First-principles data

compound & space group & system & functional & average volume per atom [Å3/atom] & measured \\
\hline
Li7TaO6 & R3 & - & PET-OMAD-S (machine-learned potential) & 9.2 & - \\
AgBiPI & R3m & - & PET-OMat-S (machine-learned potential) & 27.4 & - \\
Rb2KInF6 & Fm-3m & - & DFT-PBEsol & 19.0 & volume 18.78 Å³/atom (298 K, diffraction) \\
TaNbCN & Imm2 & - & DFT-PBE & 11.2 & - \\
Zr2WMoN4 & Cm & biaxially strained by +0.5% in the (001) plane & DFT-PBEsol & 11.0 & - \\
Li2PbSb2O7 & I4/mmm & - & DFT-PBE & 12.4 & - \\
AuCuSn2 & P-3m1 & - & DFT-PBEsol & 20.3 & - \\
defect chalcopyrite CdGa2Te4 & - & +1.5% [001] uniaxial strain & DFT-PBE & 33.6 & unstrained CdGa2Te4 (I-4): volume 31.32 Å³/atom (diffraction) \\
pyrite-type RuO2 & - & - & DFT-r2SCAN & 9.4 & RuO2 (P42/mnm): volume 10.46 Å³/atom (diffraction) \\
FeOF & Pmn21 & biaxially strained by -1.2% in the (001) plane & DFT-PBEsol & 10.6 & - \\
Hg4Sb & R-3m & - & DFT-PBEsol & 24.1 & - \\
eitelite Na2MgC2O6 & - & - & PET-MAD-S 1.6 (machine-learned potential) & 10.3 & volume 10.52 Å³/atom (diffraction) \\